| Compound | Space group | Method | Result | experimental value |
|---|---|---|---|---|
| Sr2CuIn3 | Cm, no. 8 | r2SCAN | net magnetic moment μ 0.00 μ_B/atom | - |
| CrB-type BaPb | Cmcm | LDA | average volume per atom 38.4 Å3/atom | - |
| BaLu2Te4(100) surface | Pnma, no. 62 | r2SCAN | surface energy γ 0.44 J m⁻² | - |
| Li2HgSnTe4(211) surface | I-42m, no. 121 | r2SCAN | surface energy γ 0.31 J m⁻² | - |
| D011 nickel trialuminide | - | r2SCAN | modulus of rigidity (G) 74 GPa; Young's modulus of elasticity 185 GPa | Young's modulus 143 GPa |
| ordered CdTe0.8Se0.2 | P3m1, no. 156 | r2SCAN+rVV10 | ρ_calc 5.74 g/cm^3; decomposition energy (negative if stable) 14 meV per atom; cohesion energy 2.48 eV atom⁻¹ | - |
| Ti2MoIr | Fm-3m, no. 225 | r2SCAN | average volume per atom 15.0 Å3/atom | - |
| monoclinic lithium zirconium oxide | C2/c, no. 15 | HSE06 | E_f -2.84 eV atom⁻¹ | formation enthalpy -1762 kJ/mol (298 K, Kubaschewski's thermochemical tables) |
| CaCu3Pt4O12 | Im-3, no. 204 | r2SCAN | net magnetic moment μ 0.00 μ_B/atom | - |
| AgGa2Te3I | P1, no. 1 | HSE06 | calculated band gap 2.07 eV | - |
| kotoite-type trimagnesium diborate | - | r2SCAN | E_f -2.88 eV atom⁻¹ | - |
| V6Mo5Al(001) surface | Immm, no. 71 | r2SCAN | surface energy γ 2.65 J m⁻² | - |
| Ca5Y3Mn3Ti5O24 | P1, no. 1 | r2SCAN | average volume per atom 11.2 Å3/atom | - |
| Ba2SiSe4(10-1) surface | P2_1/m, no. 11 | r2SCAN+rVV10 | valence band maximum below the vacuum level 4.33 eV | - |
| KCaAsO4 | Cmcm, no. 63 | HSE06 | calculated band gap 5.76 eV | - |
| chalcopyrite copper gallium ditelluride | - | the relaxation of a second structure type (r2SCAN+rVV10) | DFT E_g(α-NaFeO2 type) − E_g(original phase) -0.79 eV; ΔV/V_0 (original phase → α-NaFeO2 type) -17.4 % | - |